First-principles data

crystal, symmetry, system, theory, remark, result, observed
zinc(II) oxide, P4/nmm, -, LDA, doubtful, density of electronic states g(E) within roughly 0.4 eV on either side of the Fermi level 0.054 states/eV per atom, -
Bi2Se2Te, -, sheet, SevenNet-l3i5+D3(BJ) (machine-learned potential), -, formation energy from the elements -0.25 eV per atom, -
MoSe2, -, sheet, LDA, -, electron affinity (EA) 3.96 eV, -
FeCoSb2PS, Pm, "m/n superlattice, m = 1, n = 1", PBEsol, -, volume 16.2 A^3/atom, -
Cd3ZnS2Se2, Pm, -, PBE, -, formation energy from the elements -0.63 eV per atom, -
Ag4TiS4, I-42m, -, r²SCAN, doubtful: it includes the strain energy of another functional's geometry, formation energy from the elements -0.57 eV per atom, -
orthorhombic silicon disulfide, -, -, PBE+D3(BJ), -, max. Γ phonon freq. (computed cell) 611.5 cm⁻¹, -
BeSiCS, -, "sheet, parallel bilayer, S-on-Be stacking", PBEsol+D3(BJ), doubtful, electron affinity (EA) 4.49 eV, -
indium monoselenide, -, "sheet, double layer, interlayer rotation 180°, Se at the In top site", r²SCAN, -, VBM depth below vacuum 5.94 eV, -
PdPtGeSi, Pmc21, "m/n superlattice, m = 1, n = 1", TPSS, -, volume 15.7 A^3/atom, -
InGaP2, Pmc21, "m/n superlattice, m = 1, n = 1", GFN1-xTB (tight binding), -, volume 24.1 A^3/atom, -
Al3Sn, I4/mmm, -, r²SCAN, -, volume 18.7 A^3/atom, -
SnSb2Te4, -, "sheet, two layers, parallel, Te over a deeper Te", HSE06@PBE, -, VBM depth below vacuum 4.72 eV, -
InGaO2, -, "sheet, two layers, parallel, O over O", PBE, doubtful: the smearing may have much effect on the result, computed energy gap 0.25 eV, -
AgAlSeS, I212121, "m/n superlattice, m = 1, n = 1", PBEsol, -, volume 22.3 A^3/atom, -
tungsten sulfoselenide, P-6m2, "m/n superlattice, m = 2, n = 2", PET-OMat-S+D3(BJ) (machine-learned potential), -, bulk modulus 58 GPa, -
Hf3O, P6322, -, PBEsol, -, volume 16.6 A^3/atom, -
Bi2SeTe2, -, "sheet, double layer, interlayer rotation 180°, Te at the Se top site", PBE+D3(BJ), doubtful, VBM depth below vacuum 5.68 eV, -
Hf3Zr3C2N2, Pm, "m/n superlattice, m = 2, n = 2", r²SCAN, doubtful: it includes the strain energy of another functional's geometry, formation energy from the elements -1.25 eV per atom, -
MgZnO2, P-4m2, -, PBE+D3, doubtful: it includes the strain energy of another functional's geometry, formation energy from the elements -1.99 eV per atom, -
Ti2Te2P, -, "sheet, parallel bilayer, Te-on-P stacking", r²SCAN+D3(BJ), -, workfunction 5.02 eV, -
strontium manganite, P63/mmc, -, PBE, -, largest on-site spin moment 2.439 μ_B, "SrMnO3 (Pm-3m): ordered moment 2.6 μB (for Mn, 77 K, neutron diffraction)"
Nb6GaSb, P-4m2, 2 + 2 superlattice, PBE, -, formation energy from the elements -0.23 eV per atom, -
Cd2SeSO8, C2/m, 2 + 2 superlattice, PBE, -, D_calc 4.418 g/cc; nearest-neighbor distance averaged over all atoms 1.697 Å; a 8.526 Å; b-axis lattice constant 5.559 Å; cell length c 14.71 Å; β (conventional cell) 90.03 deg, -
Pt2STe, -, "sheet, parallel bilayer, S-on-Te stacking", PBE+D3(BJ), doubtful, geometric thickness (center to center of the outermost atoms) 10.80 Å; vertical separation of the two layer centers 6.903 Å, -
zinc-blende GaP, F-43m, -, GW (G₀W₀@PBE), -, computed energy gap 2.19 eV, "band gap 2.25 eV (zincblende, indirect)"
ScVSi2, Pmn21, -, WC, -, volume 15.2 A^3/atom, -
TaNbS2F4, P4/mmm, "m/n superlattice, m = 2, n = 2", PBE, doubtful: it includes the strain energy of another functional's geometry, formation energy from the elements -2.04 eV per atom, -
ScSbTe3, -, "sheet, bilayer, 180° twist, Te above subsurface Te", r²SCAN+D3(BJ), doubtful: the gap is so narrow that the bands may be crossed or inverted, computed minimum direct band gap 0.046 eV, -
Zr2TaNbN4, Cm, "m/n superlattice, m = 1, n = 1", WC, -, density of electronic states g(E) within roughly 0.4 eV on either side of the Fermi level 0.350 states/eV per atom, -
WS2, -, "sheet, two layers, parallel, S over W", PBE+D3(BJ), -, a 3.157 Å; nearest-neighbor distance averaged over all atoms 2.409 Å; geometric thickness (center to center of the outermost atoms) 9.222 Å; vertical separation of the two layer centers 6.069 Å, -
Zn2Cd2S2TeSe, Fmm2, "m/n superlattice, m = 1, n = 1", PBE, -, hole eff. mass (directional harmonic avg.) 0.206 m₀, -